crystal; space group; case; experiment; method; remark; top zone-centre optical mode [cm-1]
InScO3; R32; -; -; SevenNet-0 (machine-learned potential); without LO-TO splitting; 586
rock-salt InSb; Fm-3m; -0.5% uniaxial strain along [111]; unstrained InSb (zincblende, F-43m): highest zone-centre phonon = 179.6 cm⁻¹ (300 K, polarized micro-Raman); PET-MAD-S 1.6 (machine-learned potential); without LO-TO splitting; 99
TaNb2C3; Immm; -; -; PET-OMat-S (machine-learned potential); without LO-TO splitting; 609
MgSiO3; C2/m; -1.5% biaxial strain in the (100) plane; unstrained MgSiO3 (R-3): highest zone-centre phonon = 802 cm⁻¹ (powder, 293 K, Raman spectroscopy); MACE-MPA-0 (machine-learned potential); without LO-TO splitting; 1008
L10 TiGa; -; -1.2% uniaxial strain along [001]; -; DFT (PBE); without LO-TO splitting; 263
HfN; P63/mmc; -; -; DFT (PBE); without LO-TO splitting; 631
ordered Ge0.2Si0.8C; P3m1; -; -; PET-OMat-S (machine-learned potential); without LO-TO splitting; 900
Al3PAs2; P3m1; -; -; MACE-MPA-0 (machine-learned potential); without LO-TO splitting; 419